First-principles data

KICl₂ (space group R3̄m, #166)
functional: DFT (r2SCAN)
mean atomic volume: 32.6 Å³/atom
measured: KICl2 (P21/c): volume = 33.47 Å³/atom (diffraction)

AlGa₃N₂P₂ (space group P3m1, #156)
functional: hybrid DFT (HSE06)
remark: doubtful: differences from other cells or methods may come from unequal k-meshes, smearings or other settings; without LO-TO splitting
highest optical phonon frequency at Γ: 667 cm⁻¹

WSi2C3 (space group P3m1)
functional: TM
mean atomic volume: 11.1 Å³/atom

Ti₂IrNi₃ (space group R3̄m, #166)
functional: rSCAN
remark: doubtful: it includes the strain energy of another functional's geometry
formation energy from the elements: -0.46 eV atom⁻¹

2H-AgAlO₂
functional: DFT (PBEsol)
directionally averaged lattice thermal conductivity κ_L at room temperature: 42.12 W/mK
lattice contribution to the thermal conductivity normal to the c axis at room temperature: 46.22 W/mK
lattice thermal conductivity in the c direction at room temperature: 33.92 W/mK
isotropic average of the lattice thermal conductivity tensor at room temperature in the absence of isotopic disorder: 42.65 W/mK

PtLi2Cu4 (space group I4/mmm)
functional: LDA (VWN)
density of states within about 0.2 eV of the Fermi energy: 0.272 states/eV per atom

YCr₂Ga₂C (space group P4/mmm, #123)
functional: DFT-LDA
magnetic moment per atom: 0.00 μ_B/atom

Ag₃NbS₄ (space group P4̄3m, #215)
functional: DFT (PBEsol)
formation energy from the elements: -0.48 eV atom⁻¹

C₂Br₄S₂ (space group P2₁/c, #14)
functional: r²SCAN+D3(BJ)
mean atomic volume: 25.3 Å³/atom

beta-GaS (space group P6₃/mmc, #194), shear strain of +2.4% between the [11̄00] and [0001] directions
functional: r²SCAN+D3(BJ)
computed smallest valence-to-conduction band gap at the same k-point: 2.219 eV
measured: unstrained GaS (P63/mmc): smallest direct gap = 2.79 eV (powder, diffuse reflectance)

NiAgGaAl (space group F4̄3m, #216)
functional: SevenNet-l3i5 (machine-learned potential)
stiffness matrix element C11: 126.8 GPa
stiffness matrix element C12: 129.0 GPa
stiffness matrix element C44: 30.20 GPa

CdPt₅P (space group P4/mmm, #123), with the lattice vectors of MgPt₅P
functional: hybrid DFT (HSE06)
frequency of the lowest Γ-point optical mode (negative values denote imaginary frequencies): 65.14 cm⁻¹

TiNbWAl (space group Cmm2, #35)
functional: rev-vdW-DF2
density of states within about 0.4 eV of the Fermi energy: 0.590 states/eV per atom

TiRh₂Ga (space group I4/mmm, #139)
functional: LAK
density of states within about 0.2 eV of the Fermi energy: 0.301 states/eV per atom
mean Fermi velocity ⟨v_F⟩: 5.850 10⁵ m/s

Ti₆AgAu (space group Pm3̄, #200)
functional: hybrid DFT (HSE06)
mean atomic volume: 16.5 Å³/atom

K5PS (space group P4/mmm)
functional: SOGGA
remark: doubtful
ε(0): 15.7

InGaPSb (space group P222₁, #17)
functional: PET-OMAD-S (machine-learned potential)
Debye temperature from elastic constants: 250.2 K

KInSiGeO6 (space group C2)
functional: DFT (PBEsol)
ε(0): 8.0

HgZnSSe (space group R3m)
functional: Stillinger-Weber (force field)
modulus of rigidity (Hill average): 25.72 GPa
Hill-averaged Young's modulus: 68.50 GPa
stiffness matrix element C11: 105.8 GPa
stiffness matrix element C12: 51.71 GPa
stiffness matrix element C13: 46.84 GPa
stiffness matrix element C33: 108.7 GPa

LiLa₂AuO₂Se₂ (space group P4̄m2, #115)
functional: ωB97X
computed smallest valence-to-conduction band gap at the same k-point: 6.906 eV

Ca2AlTaO6 (space group Fm-3m)
functional: DFT (PBEsol)
remark: without LO-TO splitting
highest optical phonon frequency at Γ: 917 cm⁻¹

SnGe₅ (space group Imm2, #44), +4.5% biaxial strain parallel to (010)
functional: GFN1-xTB (tight binding)
remark: without LO-TO splitting
highest optical phonon frequency at Γ: 225 cm⁻¹

WPt₂ (space group I4/mmm, #139)
functional: RPA@r²SCAN
formation energy from the elements: -0.22 eV atom⁻¹

NaAg₂InCl₆ (space group R3, #146)
functional: DFT (PBEsol)
ε(0): 9.0

Mg₄S₂SeTe (space group C2/m, #12)
functional: DFT (r2SCAN)
formation energy from the elements: -1.40 eV atom⁻¹

CuIn₃N₂S₂ (space group P4̄m2, #115)
functional: optB88-vdW
remark: doubtful: it includes the strain energy of another functional's geometry
formation energy from the elements: -0.29 eV atom⁻¹

Cd₃HgS₄ (space group Amm2, #38)
functional: PET-OMat-S (machine-learned potential)
mean atomic volume: 26.3 Å³/atom

TiGa (space group Pnma, #62)
functional: MS-PBEl
remark: doubtful: it includes the strain energy of another functional's geometry
structural energy difference relative to the P4/mmm form: 62.80 meV/atom

CsNaAsH (space group P3m1, #156)
functional: DFT (PBEsol)
m_e*: 0.23 m₀

CdHgZn₂S₄ (space group R3m, #160)
functional: Stillinger-Weber (force field)
mean atomic volume: 22.2 Å³/atom

GaAl₂P₂As (space group P3m1, #156), [112̄0] axis strained by +2%, remaining dimensions unchanged
functional: ωB97X
computed smallest valence-to-conduction band gap at the same k-point: 6.824 eV

Na₂SrPbBr₆ (space group R3, #146)
functional: DFT (r2SCAN)
frequency of the lowest Γ-point optical mode (negative values denote imaginary frequencies): 44.31 cm⁻¹
average electronic part of the relative permittivity: 3.219
static refractive index n(0) averaged over directions: 1.794
signed birefringence (n_ε − n_ω): -0.008